At the r2SCAN+rVV10 level, Ac2PoO2 (I4/mmm) shows an enthalpy of formation of -3.2 eV/atom.

According to HSE06 with PBEsol spin-orbit shift, WSe2, doped with 10^20.65 cm⁻³ Nb, grown at 1100 °C with anion share 0.55 and 10^−3 bar of hydrogen, annealed at 775 °C has an acceptor ionization energy of 0.139 eV.

At the DFT-r2SCAN level, the (0001) surface of Ga$_{3}$Ta$_{5}$ (P6$_{3}$/mcm) shows a surface formation energy of 2.2 J m⁻².

According to our DFT code (PBE), hexagonal boron nitride containing substitutional carbon at B(1,0), B(1,1), N(0,0) and N(1,-1), oxygen at N(-1,-1) and beryllium at B(-1,-1) under a strain of (−1%, −1%) has a photon energy of the ZPL of 2.895 eV, a Huang–Rhys S factor of 0.859, a difference dipole moment of 5.15 D and a triplet excitation energy of 2.58 eV.

According to DFT-r2SCAN, AgCdSb2O7 (Imma) has a largest site-resolved magnetic moment of 0.43 μ_B, a saturation magnetic polarisation J$_{s}$ of 0.00 T and a magnetic energy difference ΔE = E$_{other}$ − E$_{FM}$ (lowest-energy other order) of -5 meV per magnetic atom.

At the r2SCAN+rVV10 level, cadmium iodate (Cc) shows an atomic volume of 14 Å³/atom. Experiment gives Cd(IO3)2 (P212121) a volume of 15.86 Å³/atom (diffraction).

At the DFT-r2SCAN level, a native oxygen interstitial in Ba$_{2}$LaNbO$_{6}$ (P2$_{1}$/c) shows an O–host binding energy for a single guest atom of -0.38 eV, a volume change on inserting one O atom of 7.7 Å3 and a net spin moment change of the simulation cell after inserting one oxygen atom of 0.00 μ_B.

At the DFT-r2SCAN level, Al$_{2}$CaO$_{6}$Th (P2$_{1}$/m) shows a density ρ of 6.67 g/cm3, a decomposition energy (negative if stable) of 28 meV atom⁻¹ and an atomisation energy per atom of 6.78 eV/atom.

At the DFT-PBE level, the (10$\bar{1}$0) surface of NiAs-type scandium monotelluride (P6$_{3}$/mmc) shows a surface formation energy of 0.6 J m⁻².

At the a calculation of Eu²⁺'s light (r2SCAN+U ΔSCF and a learned potential's force constants) level, KBr (P63/mmc) shows a spectral width of Eu(II) luminescence at 300 K of 157 meV.

According to DFT-PBE, the (111) surface of Li2BaGe (Pmmn) has an E$_{vac}$ − E$_{F}$ of 2.7 eV.

At the DFT-r2SCAN level, N$_{2}$SeZr$_{2}$ (P$\bar{3}$m1) shows a theoretical bandgap energy of 0.7 eV.

At the DFT-r2SCAN level, sodium orthonitrate (P$\bar{4}$2$_{1}$c) shows a density ρ of 2.79 g/cm3 and an atomisation energy per atom of 3.54 eV/atom.

According to DFT-r2SCAN, MgO$_{9}$Sr$_{3}$V$_{2}$ (P$\bar{3}$m1) has a density ρ of 5.09 g/cm3, a decomposition energy (negative if stable) of 92 meV atom⁻¹ and an atomisation energy per atom of 5.81 eV/atom.

At the DFT code (PBE) level, Pt3Sn/Ru/Pt(111), 100 °C shows a d-band center ε$_{d}$ of -2.78 eV, an energy change of the most favourable swap with the second atomic layer of 0.54 eV, an energy of CO adsorption of -1.18 eV, a C–O stretching frequency of atop CO of 2055 cm⁻¹ and a CO* coverage of 0.25 ML.

According to r2SCAN+rVV10, orthorhombic perovskite strontium hafnate (Pnma) has an atomic volume of 14 Å³/atom.

At the DFT-r2SCAN level, GaPd$_{2}$ (Pnma) shows a density ρ of 10.71 g/cm3, a decomposition energy (negative if stable) of -35 meV atom⁻¹, an atomisation energy per atom of 4.32 eV/atom and an electronic DOS g(E$_{F}$) of 0.40 per eV per atom.

At the drift-diffusion with the PBEsol/HSE06 barrier level, TiN/2.1 nm HfO$_{2}$/0.7 nm SiO$_{2}$ (cap plane: 1 Al + 2 Zr, O-plane vacancies: 3, contact-plane vacancies: 4) shows a gate voltage at threshold of 0.306 V and a channel charge density of 5.60 10¹²/cm².

At the r2SCAN+rVV10 level, ClCuTe$_{2}$ (P2$_{1}$/c) shows an atomic volume of 27 Å³/atom. In experiments on it, the volume is 27.39 Å³/atom (diffraction).

According to DFT-PBEsol, the Au contact to GaP(110) with 1 monolayers of interfacial AlP has an ideal work of separation of 2.22 J m⁻².

At the DFT code (r2SCAN) level, 10% GaP-alloyed GaAs:Be (N_Be = 10^15.4 cm⁻³, T$_{growth}$ = 800 °C, anion share = 0.55) (remark: an upper limit) shows a log10 of the compensating charge concentration in cm⁻³ of 12.

According to G0W0@r2SCAN, Br$_{2}$PdS$_{6}$ (P2$_{1}$/c) has a theoretical E$_{g}$^G₀W₀ of 3.08 eV.

At the DFT-r2SCAN level, K2PtAs2 (Cmcm) shows an enthalpy of formation of -0.6 eV/atom.

At the DFT-r2SCAN level, CNb$_{2}$Si$_{2}$Th (P4/mmm) shows a magnetic moment per atom of 0.0 μB/atom.

At the DFT-PBE level, CeN (Fm-3m) (no spin) shows a theoretical bandgap energy of 0.0 eV. In the lab, CeN (Fm-3m) shows a band gap of 0 eV (a metal, no gap).

According to VASP (PBEsol with hybrid band edges), Ge, doped with 10^19.84 cm⁻³ Ga, grown at 820 °C has a log10 p (cm^-3) of 19.84, a log10 of the compensating charge concentration in cm⁻³ of 12.33 and a supersaturation of the dopant of -0.480 eV.

At the DFT-PBEsol level, AsBaPd (P2$_{1}$3) shows an atomic volume of 25 Å³/atom.

At the DFT-r2SCAN level, ThHfN2 (R-3m) shows a magnetic moment per atom of 0.0 μB/atom.

According to r2SCAN+rVV10, Cl$_{4}$Rb$_{2}$Sn (Fmm2) has an enthalpy of formation of -1.8 eV/atom.

According to r2SCAN+rVV10, the (11$\bar{2}$2) surface of LiS$_{2}$Sn (P$\bar{3}$m1) has an E$_{vac}$ − E$_{F}$ of 4.4 eV.

According to DFT-PBEsol, VSn2 (Fddd) has a theoretical bandgap energy of 0.0 eV.

According to DFT-r2SCAN, AuScSi (P$\bar{6}$m2) has an atomic volume of 18 Å³/atom. In the lab, it shows a volume of 17.42 Å³/atom (diffraction).